Simulation summary

Q: What does PET-OMAD-S+D3(BJ) (machine-learned potential) give for copper(I) iodide (CuI) [P4/nmm, No. 129] (under uniaxial strain of +2% in the [110] direction, other dimensions fixed) (remark: without LO-TO splitting)?
A: The highest zone-center phonon is 172 cm-1.
When unstrained CuI (F-43m) is measured, the highest zone-centre phonon is 133 cm⁻¹ (single crystal, 80 K, Raman).

Q: What does DFT (LDA) give for AlGaO6Sc2 [P-6m2, No. 187] ((0001) in-plane biaxial strain of -1%)?
A: The strain normal to the (0001) plane is 0.978 %.

Q: What does DFT (LDA) give for Mg2AsI [R3m] (-1.5% biaxial strain in the (0001) plane)?
A: The energy relative to the unstrained cell is 3.830 meV/atom and the mean in-plane stress, positive in tension is -1.385 GPa.

Q: What does SevenNet-0 (machine-learned potential) give for LaNdCrO4 [I4mm] (remark: without LO-TO splitting)?
A: The highest zone-center phonon is 514 cm-1.

Task: estimate the DFT (r2SCAN) result for cubic K3Sb.
Answer: lattice constant a 8.459 Å, density 2.624 g/cm³ and mean distance to the nearest neighbour 3.663 Å
Measurements on K3Sb (Fm-3m) find a = 8.493 Å (powder) and a density of 2.59 g/cm³ (cubic, X-ray density).

Task: estimate the DFT-PBEsol result for a free-standing 2D crystal of Hf2S2SeTe (in-plane strain: +2.4%, biaxial).
Answer: ionization potential 5.03 eV

Task: estimate the r2SCAN+rVV10 result for Cd5HgS3Se3 [Cm, No. 8].
Answer: calculated band gap 0.91 eV

Task: estimate the DFT (r2SCAN) result for aluminum phosphide (AlP) [P-6m2, No. 187].
Answer: volume 16.7 Å³/atom

Q: What does DFT-PBEsol give for Ga2InN4Y [P-42m, No. 111] (remark: without LO-TO splitting)?
A: The highest zone-center phonon is 641 cm-1.

Q: What does DFT-PBEsol give for a free-standing 2D crystal of titanium diselenide (TiSe2) (in-plane strain: -1%, biaxial)?
A: The work function is 5.32 eV.

Task: estimate the DFT-PBEsol result for F9InSc2 [Cmmm, No. 65].
Answer: density 3.104 g/cm³, mean distance to the nearest neighbour 2.015 Å, lattice constant a 5.741 Å, lattice constant b 17.23 Å, lattice constant c 4.064 Å and mean distance from the In site to its 6 nearest neighbours 2.061 Å

Q: What does DFT-PBEsol give for As2Cl2CrZn3 [Cmm2, No. 35] (applied [010]–[001] shear of +4.5%)?
A: The density of states within about 0.2 eV of the Fermi level is 0.246 states/eV per atom, the spin polarisation near the Fermi level is 83.72 %, the largest spin moment on one atom is 3.303 μB, the energy relative to the unstrained cell is 3.233 meV/atom and the shear stress is 1.170 GPa.

Q: What does r2SCAN+D3(BJ) give for Al3B3N4As2 [P3m1] (at 4.5 GPa)?
A: The lattice constant a is 2.918 Å, the lattice constant c is 19.25 Å, the density is 3.734 g/cm³, the mean distance to the nearest neighbour is 1.830 Å, the shortest distance from As to its first shell of neighbours is 2.028 Å and the longest distance from As to its first shell of neighbours is 2.492 Å.

Task: estimate the HSE06@PBE result for GeN8Si2Sn3 [Pm, No. 6] (under uniaxial strain of +2% in the [001] direction, other dimensions fixed).
Answer: calculated smallest direct gap 2.133 eV

Q: What does rVV10 give for AlB3Sb4 [C2/m, No. 12]?
A: The formation energy is 0.35 eV/atom.

Task: estimate the r2SCAN+rVV10 result for HK2N [R3m, No. 160].
Answer: volume 20.1 Å³/atom

Q: What does DFT-PBEsol give for WMoN2 [Pmc21] (-2.4% biaxial strain in the (010) plane) (remark: doubtful)?
A: The energy relative to the unstrained cell is 27.58 meV/atom.

Task: estimate the PET-OMat-S+D3(BJ) (machine-learned potential) result for Al2NP [R3m, No. 160] ((0001) in-plane biaxial strain of +1.2%) (remark: without LO-TO splitting).
Answer: highest zone-center phonon 644 cm-1

Q: What does MACE-MPA-0 (machine-learned potential) give for CuGdLaO4 [I4mm, No. 107]?
A: The bulk modulus is 136 GPa.

Q: What does DFT-PBE give for a sheet of Sn2N2ClBr (remark: doubtful)?
A: The ionization potential is 7.14 eV.

Q: What does vdW-DF-cx give for Al2NiRu [Pmmm, No. 47] (P4/mmm-ordered, unlike-pair fraction 33%)?
A: The volume is 12.6 Å³/atom.

Task: estimate the PET-MAD-S 1.6 (machine-learned potential) result for Pt2GeSi [Pmn21] (-1.5% biaxial strain in the (001) plane).
Answer: volume 15.5 Å³/atom

Q: What does HSE06@PBE give for t-hafnium oxide ((001) in-plane biaxial strain of +1.5%)?
A: The calculated band gap is 6.32 eV.
As measured, unstrained HfO2 (monoclinic, P21/c) has a band gap of 5.7 eV.

Task: estimate the DFT-PBE result for BaHf2O6Sn [Pmm2, No. 25].
Answer: electron effective mass 0.87 m_e

Task: estimate the r2SCANh result for Ge5Si [P-3m1, No. 164] ((0001) in-plane biaxial strain of -3%).
Answer: calculated smallest direct gap 1.057 eV

Q: What does PET-MAD-S 1.6 (machine-learned potential) give for FHfInN2 [P-6m2, No. 187] (remark: without LO-TO splitting)?
A: The highest zone-center phonon is 767 cm-1.

Task: estimate the DFT-PBEsol result for NiAg3 [P4/mmm] (-1.5% uniaxial strain along [110], other dimensions held).
Answer: calculated band gap 0.00 eV

Task: estimate the SevenNet-0 (machine-learned potential) result for GeMoSi5W2 [Cm, No. 8] (uniaxially strained by +1.5% along [001]).
Answer: volume 14.0 Å³/atom

Q: What does SevenNet-l3i5 (machine-learned potential) give for Mg4NbO8Sc [I-4, No. 82]?
A: The lowest optical phonon at the zone centre (negative if imaginary) is 107.8 cm⁻¹.

Q: What does DFT-PBEsol give for C3Si5 [P3m1, No. 156]?
A: The volume is 11.4 Å³/atom.

Task: estimate the rev-vdW-DF2 result for mercuric chloride (HgCl2) [R-3m, No. 166].
Answer: shear modulus (Hill average) 4.06 GPa, Young's modulus (Hill average) 11.47 GPa, elastic constant C11 41.94 GPa, elastic constant C12 28.78 GPa and elastic constant C13 13.02 GPa

Task: estimate the PET-OMat-S (machine-learned potential) result for Ag3Cu3GeSn [Pmm2, No. 25].
Answer: lowest optical phonon at the zone centre (negative if imaginary) 39.66 cm⁻¹